First-principles data

formula & space group & system & functional & remark & result & experiment \\
\hline
Zn4SeS3 & I-42m & - & a learned potential, at 300 K with vibrations, on a structure that the potential relaxed and DFT didn't & - & volume at 300 K from a machine-learned potential including vibrational effects 20.49 Å³ per atom & - \\
scandium indium selenide ScIn$_3$Se$_6$ & #146 & - & a photovoltaic cell's simulation (drift-diffusion, with HSE06's gap and AMSET on r2SCAN's bands) & - & power conversion efficiency under 638 nm laser illumination 29.8 %; FF (laser, λ = 638 nm) 78 %; J$_{sc}$/P$_{in}$ (638 nm laser) 510 mA/W; PV cell open circuit voltage under laser light (λ = 638 nm) 0.75 V & - \\
aluminum vanadium sulfide Al$_2$VS$_4$ & #164 & - & r2SCAN+rVV10 & - & B$_0$ 43 GPa & - \\
Al2Se3 & Cc & - & the RPA on formation and cohesion (on r2SCAN's orbitals) & - & RPA-calculated E$_{form}$ -1.08 eV/atom; RPA cohesive energy 3.79 eV/atom & formation enthalpy -569 kJ/mol (298 K, thermochemical tables); Al2Se3 (phase not stated): cohesive energy 3.93 eV per atom (heats of formation) \\
Mn-Ni-Al compound MnNi$_4$Al$_3$ & #166 & - & r²SCAN & - & cell volume per atom 11.8 Å³ per atom & - \\
Mn-Fe-Al compound MnFe$_3$Al$_4$ & #139 & - & r²SCAN & - & heat of formation -0.21 eV/atom & - \\
BaZnOSe & #186 & - & r2SCAN+rVV10 & - & cell volume per atom 22.6 Å³ per atom & - \\
Ca2AuSi2 & C2/m & - & r²SCAN & - & total magnetic moment per atom 0.00 μ_B/atom & - \\
barium niobium oxide Ba$_4$Nb$_4$O$_{11}$ & #123 & (113) surface & r²SCAN & - & specific surface energy 1.41 J m-2 & - \\
Y-Ru compound Y$_2$Ru & #140 & - & r²SCAN & - & ρ 6.31 g/cc; signed distance to the hull of all other phases (positive above) 29 meV/atom; atomisation energy per atom 5.15 eV/atom; density of states at the Fermi level 0.61 per eV per atom & - \\
Fe-Ga-Al compound Fe$_3$GaAl$_2$ & #123 & - & r²SCAN & - & total magnetic moment per atom 0.00 μ_B/atom & - \\
CeNiGa6 & P4/mmm & (102) surface & r²SCAN & - & work function 4.36 eV & - \\
Co7Zn & P-6m2 & - & the RPA on formation and cohesion (on r2SCAN's orbitals) & from ferromagnetic hcp Co & RPA-calculated E$_{form}$ 0.05 eV/atom & - \\
scandium iridium oxide Sc$_2$IrO$_6$ & #150 & - & HSE06 & - & largest atom-resolved magnetic moment 1.23 Bohr magnetons; spontaneous magnetization 0.00 T; E(lowest non-FM order) − E(FM) -24 meV per magnetic atom & - \\
ZnAl4As4Se & Pmn21 & light: lamp, lifetime: 1, gap: HSE06, bands: semilocal & a photovoltaic cell's simulation (drift-diffusion, with HSE06's gap and AMSET on r2SCAN's bands) & - & power conversion efficiency under lamp illumination 2.98 %; open-circuit voltage under lamp illumination 1.05 V; short-circuit current per unit incident power under lamp illumination 36 mA/W; fill factor under lamp illumination 80 % & - \\
NdNi2Bi2 & P4/nmm & (113) surface, spin polarisation off & r²SCAN & - & specific surface energy 0.73 J m-2 & - \\